First-principles data

Ta2Nb3C5 (Immm, #71); DFT (r2SCAN) (remark: doubtful); density of states N(E) averaged over approximately EF ± 0.2 eV: 0.327 states/eV per atom
RuCuBC (Amm2, #38), at the lattice parameters of CoCuBC; DFT-LDA; calculated E_gap: 0.00 eV
PbSi2C3 (P3m1, #156); WC; calculated direct band gap: 1.083 eV
Ta3SnTe6 (P63/mcm, #193); MACE-MPA-0 (machine-learned potential); lowest ω_opt(Γ) (< 0 if imaginary): 17.58 cm^-1
δ-WN (P-6m2, #187), +3% (0001) biaxial strain; DFT (r2SCAN); V/N: 10.6 Å3/atom; vs measured: unstrained WN (P-6m2): volume 10.23 Å³/atom (diffraction)
Mg5ZnO6 (Cmmm); optB88-vdW; electron effective mass: 0.32 m₀
Ga3AlN4 (Pm, #6); PET-MAD-S 1.6 (machine-learned potential); V/N: 11.1 Å3/atom
ZrTaHf2N4 (R-3m, #166); PET-OMAD-S (machine-learned potential); polycrystalline shear modulus in the Voigt-Reuss-Hill approximation: 135.2 GPa; E_VRH: 345.2 GPa; elastic tensor component C11: 428.1 GPa; elastic tensor component C12: 147.8 GPa; elastic tensor component C13: 201.1 GPa; elastic tensor component C33: 362.3 GPa